* CaCN2 (R-3m), -0.8% biaxial strain in the (0001) plane: HSE06@PBE calculated band gap 4.9 eV
* LiMgN (F-43m): DFT (PBEsol) volume 10 Å³ per atom
* vacancy-ordered double perovskite Cs2TeCl6: WC calculated smallest direct gap 2.818 eV
* SrAlSi (#187): DFT (r2SCAN) formation energy -0.5 eV per atom
* tetragonal MgF2: GW (G0W0 from PBE) calculated band gap 11.4 eV [experiment: band gap 12.4 eV (reflectance)]
* antifluorite Na2Se (Fm-3m), -1% biaxial strain in the (110) plane: PET-OMat-S (machine-learned potential) energy relative to the unstrained cell 0.704 meV/atom, mean in-plane stress, positive in tension -0.432 GPa
* nitratine (NaNO3) (#167): DFT (PBEsol) (remark: without LO-TO splitting) highest zone-center phonon frequency 1412 cm⁻¹ [experiment: NaNO3 (R-3c): highest zone-centre phonon 1384 cm⁻¹ (powder, film, micro-Raman)]
* B2 PdCu (#221), -1.2% biaxial strain in the (001) plane: DFT (PBEsol) mean Fermi velocity 3.652 10⁵ m/s, Drude plasma energy (mean over directions) 6.027 eV, Drude plasma energy (in the basal plane) 6.070 eV, Drude plasma energy (along c) 5.941 eV, resistivity times mean free path, ρλ (mean over directions) 8.337 10⁻¹⁶ Ω m², resistivity times mean free path, ρλ (in the basal plane) 8.317 10⁻¹⁶ Ω m²
* NbVC2 (#187): DFT (PBEsol) resistivity at 300 K 24 μΩ cm
* Ta3NbC4 (#139): PET-OMAD-S (machine-learned potential) (remark: without LO-TO splitting) highest zone-center phonon frequency 629 cm⁻¹
* GaAlN2 (#156), +1.2% biaxial strain in the (0001) plane: r2SCAN+D3(BJ) hole mass (harmonic mean over directions) 0.564 m_e
* delta-HAlO2 (#31), +1.5% biaxial strain in the (001) plane: PBE+D3(BJ) mean electron effective mass 0.38 electron masses
* W2BSi (#187): PET-MAD-S 1.6 (machine-learned potential) shear modulus (Hill average) 140.3 GPa, Young's modulus (Hill average) 352.6 GPa, elastic constant C11 366.4 GPa, elastic constant C12 127.4 GPa, elastic constant C13 200.9 GPa, elastic constant C33 412.1 GPa
* CuAl2 (#164): DFT (PBEsol) resistivity from phonons at 300 K (in the basal plane) 4.598 μΩ cm, resistivity from phonons at 300 K (along c) 9.222 μΩ cm, electron-phonon coupling constant λ 0.285, electrons' mean free path at 300 K 19.19 nm [experiment: CuAl2 (I4/mcm): resistivity 6.5 μΩ cm (295 K); CuAl2 (body-centered tetragonal, I4/mcm): resistivity 8 μΩ cm]
* IrNi (#164): DFT (PBEsol) (remark: doubtful) net magnetic moment 0.0 μB per atom
* cubic SrCl2: DFT-LDA bulk modulus 44 GPa [experiment: bulk modulus 34.3 GPa (195 K, from ultrasonic pulse-echo elastic constants)]
* defect chalcopyrite CdIn2Te4 (I-4): DFT (PBEsol) (remark: without LO-TO splitting) highest zone-center phonon frequency 173 cm⁻¹ [experiment: CdIn2Te4 (I-42m): highest zone-centre phonon 169 cm⁻¹ (infrared reflectivity)]
* zinc-blende GaP, at 0.5 GPa: vdW-DF2 (remark: doubtful) mean electron effective mass 0.22 electron masses [experiment: GaP (F-43m): electron mass 0.25 m_e (n-type, cyclotron mass, B along [100], pulsed-field cyclotron resonance)]
* IrCuAl2 (P4/mmm): DFT (PBE) formation energy -0.6 eV per atom
* ZnSiN2 (#160), +3% biaxial strain in the (11-20) plane: DFT (PBEsol) longitudinal speed of sound in a polycrystal 7.509 km/s, transverse speed of sound in a polycrystal 4.390 km/s, elastic Debye temperature 654.1 K
* AlB2-type NbB2, +2% uniaxial strain along [11-20]: DFT (PBE) volume 9 Å³ per atom
* Cu3AsS4 (I-42m), on the lattice of Cu3SbS4: DFT (PBEsol) density of states within about 0.2 eV of the Fermi level 0.277 states/eV per atom
* BaSn (#63): DFT (r2SCAN) volume 40 Å³ per atom [experiment: volume 38.53 Å³/atom (diffraction)]
* rock-salt AgBr, at 4 GPa: PET-OMAD-S (machine-learned potential) bulk modulus 74 GPa [experiment: AgBr (Fm-3m) at ambient pressure: bulk modulus 43.81 GPa (195 K)]